{"formula": "RbYS2", "sg": "R3m", "xc": "HSE06", "average volume per atom [A^3/atom]": 27.4, "lab value": "RbYS2 (R-3m): volume 26.95 Å³/atom (302 K, diffraction)"}
{"formula": "Na5BrI4", "sg": "I4/mmm", "xc": "r2SCAN", "average volume per atom [A^3/atom]": 32.4}
{"formula": "Rh", "sg": "P63/mmc", "xc": "MEAM (force field)", "average volume per atom [A^3/atom]": 13.7, "lab value": "Rh (Fm-3m): volume 13.75 Å³/atom (diffraction)"}
{"formula": "Mg5S4Te", "sg": "I-4m2", "case": "under biaxial strain of -1% in the (001) plane", "xc": "r2SCAN", "calculated band gap [eV]": 2.15}
{"formula": "PbGeSi6", "sg": "Cm", "xc": "HISS", "calculated band gap [eV]": 0.71}
{"formula": "W2SnS3Se3", "sg": "Cm", "xc": "r2SCAN+D3(BJ)", "calculated band gap [eV]": 0.48}
{"formula": "Sc2CoIn", "sg": "P4/mmm", "case": "-1.5% biaxial strain parallel to (100), zero out-of-plane strain", "xc": "r2SCAN", "average DOS within approximately ±0.2 eV of the Fermi level [states/eV per atom]": 0.415, "average electron speed at the Fermi level [10⁵ m/s]": 4.768, "degree of spin polarisation around E_F [%]": -0.53, "highest spin magnetic moment among all atomic sites [μB]": 1.517, "strain energy [meV/atom]": 5.602, "average in-plane stress (tensile positive) [GPa]": -3.304}
{"formula": "antiperovskite La3AlC", "xc": "MS2", "average volume per atom [A^3/atom]": 27.8}
{"formula": "MgSb2", "sg": "Pna21", "xc": "HSE06", "calculated band gap [eV]": 1.51}
{"formula": "Ag2Ni2AsP", "sg": "P4mm", "case": "on the lattice of Rh2Ni2AsP", "xc": "LDA", "average DOS within approximately ±0.2 eV of the Fermi level [states/eV per atom]": 0.617}
{"formula": "AgSi", "sg": "Immm", "xc": "r2SCAN", "average DOS within approximately ±0.2 eV of the Fermi level [states/eV per atom]": 0.284, "average electron speed at the Fermi level [10⁵ m/s]": 6.937}
{"formula": "CuSiO3", "sg": "Pmma", "xc": "rVV10", "remark": "not the ground state", "average volume per atom [A^3/atom]": 11.8, "lab value": "CuSiO3 (R-3): volume 15.50 Å³/atom (diffraction)"}
{"formula": "Al2InP3", "sg": "P6322", "case": "-3.6% biaxial strain in the (10-10) plane, other dimensions held", "xc": "r2SCAN", "remark": "doubtful", "lowest optical phonon frequency at Γ (imaginary shown as negative) [cm^-1]": 46.62}
{"formula": "Sr4ZrPb3O12", "sg": "P-1", "xc": "PBEsol", "electron band mass [mₑ]": 0.58}
{"formula": "Heusler TiCo2Al", "sg": "Fm-3m", "case": "+1% uniaxial strain along [110]", "xc": "PBEsol", "average DOS within approximately ±0.2 eV of the Fermi level [states/eV per atom]": 0.490, "average electron speed at the Fermi level [10⁵ m/s]": 2.987, "degree of spin polarisation around E_F [%]": 58.24, "highest spin magnetic moment among all atomic sites [μB]": 0.577, "strain energy [meV/atom]": 0.998, "uniaxial stress σ (positive in tension) [GPa]": 2.735, "lab value": "unstrained TiCo2Al (Fm-3m): ordered moment 0.35 μB (for Co)"}
{"formula": "Pt5AgSi", "sg": "P4/mmm", "xc": "LDA", "average DOS within approximately ±0.2 eV of the Fermi level [states/eV per atom]": 0.756}